Simulation summary

Ca2AsBr (R-3m)
functional: PBEsol
density: 3.558 g/cm³
mean nearest-neighbor separation: 2.945 Å
unit cell dimension a: 4.268 Å
lattice parameter c: 20.86 Å
average Br-site bond length (6 nearest neighbors): 3.181 Å

L12 Ni3Ge, uniaxial strain ε = +0.8% along [111]
functional: PBE
volume: 11.5 Å³/atom

hcp Lu
functional: PBEsol
electron-phonon resistivity at 300 K: 38.5 uOhm cm
experiment: resistivity 56 μΩ cm

rock-salt CaS
functional: PBEsol
unit cell dimension a: 5.632 Å
density: 2.683 g/cm³
mean nearest-neighbor separation: 2.816 Å
distance from sulfur to the closest atom in its first coordination shell: 2.816 Å
largest S–ligand distance in the first coordination shell: 2.816 Å
experiment: a = 5.695 Å (powder, 298 K), density 2.59 g/cm³ (cubic, 298 K)

GaAlP2 (P3m1), (0001) in-plane biaxial strain of -1%
functional: PBEsol
volume: 20.0 Å³/atom

NbMoN2 (P63/mmc)
functional: PBEsol
lowest optical phonon frequency at Γ (imaginary shown as negative): 142.0 cm⁻¹

ScAgSe2 (P-3m1)
functional: LDA
directionally averaged hole effective mass (harmonic mean): 0.230 m0

gamma-TiAl (P4/mmm)
functional: optB88-vdW
in-plane ρλ product: 8.172 10⁻¹⁶ Ω m²
ρλ along the c-axis: 10.80 10⁻¹⁶ Ω m²